First-principles data

With DFT-HSE06, we obtain for the (010) facet of Cu2HgSiS3Se (space group Cm) (7.8 Å thick layer) an ionization energy of 6.49 eV.
With DFT-r2SCAN, we obtain for the (11-20) facet of InTeS2 (space group R-3m) (13.2 Å thick layer) a near-Fermi-level density of states (DOS, window half-width ≈ 0.2 eV) of 0.251 states/eV per atom.
Experimentally, NaFeF3 (Pnma) has an ordered moment of 4.25 μB (for Fe, at 2 K, by neutron diffraction, on a powder). With HISS, we obtain for perovskite NaFeF3 a largest atomic spin magnetic moment of 3.607 Bohr magnetons.
Calculations on Pb incorporated on the In sublattice (site 2 of 2) in Y9In3N2 (space group P-3m1) (1 in every 6 substituted) with DFT-r2SCAN yield a near-Fermi-level density of states (DOS, window half-width ≈ 0.4 eV) of 0.724 states/eV per atom.